Simulation summary

DFT-r2SCAN predicts that Ti₃TaMn₄ (Pmmm) has a saturation magnetization of 0.26 T and a spin polarisation at the Fermi level of -66 %.
r²SCAN+U predicts that SrCaVF₆ (P3̄1c) has a saturation magnetization of 0.25 T.
r²SCAN+rVV10 predicts that CuC₁₀O₂N₂H₈S₂ (P1̄) has a saturation magnetization of 0.044 T.
r²SCAN+rVV10 gives Eu2GeI6 (P-31m) a saturation magnetization of 0.44 T.
DFT-r2SCAN gives Li₃PuS₃ (R3̄) a saturation magnetization of 0.41 T.
r²SCAN+U gives MgCd2PuO6 (R3) a saturation magnetization of 0.18 T.
As measured, YbTaO4 (M' monoclinic, P2/c) has a saturation moment per atom of 0.249 μB (powder, isothermal magnetization up to 14 T). DFT-r2SCAN gives YbTaO₄ (ytterbium orthotantalate) (C2/c) a saturation magnetization of 0.16 T.
DFT-r2SCAN gives BaNb₅O₁₃ (Pbcm) a saturation magnetization of 0.045 T and a spin polarisation at the Fermi level of 66 %.
r²SCAN+U predicts that Fe9Ti7O24 (P1) has a saturation magnetization of 0.77 T.
DFT-r2SCAN predicts that SrCuPu₂N₄ (Cmcm) has a saturation magnetization of 0.70 T and a spin polarisation at the Fermi level of 100 %.
DFT-r2SCAN predicts that Rb₈In₁₁ (R3̄c) has a saturation magnetization of 0.012 T and a spin polarisation at the Fermi level of 31 %.
r²SCAN+U+rVV10 predicts that Rb₂KVI₆ (R3̄) has a saturation magnetization of 0.055 T.